Calculated properties

[r²SCAN0] MnP-type NiSi (Pnma): a-axis length = 5.062 Å, length of lattice vector b = 3.336 Å, c-axis lattice parameter = 5.477 Å [observed: a = 5.173, b = 3.338, c = 5.605 Å (diffraction, on the paper's own axes)]
[HSEsol] Sc₂Al (P6₃/mmc, no. 194): a-axis length = 4.855 Å, c-axis lattice parameter = 6.122 Å [observed: a = 4.888, c = 6.166 Å (Ni2In type, powder, X-ray diffraction)]
[r²SCANh] Cs₂CuNbSe₄ (Fddd, no. 70): a-axis length = 5.800 Å, length of lattice vector b = 14.749 Å, c-axis lattice parameter = 25.770 Å [observed: a = 5.804, b = 14.486, c = 25.418 Å (293 K, diffraction, on the paper's own axes)]
[LAK] hexagonal Mn₅Si₃: a-axis length = 7.073 Å, c-axis lattice parameter = 4.895 Å [observed: a = 6.91, c = 4.81 Å (hexagonal D8_8, 300 K)]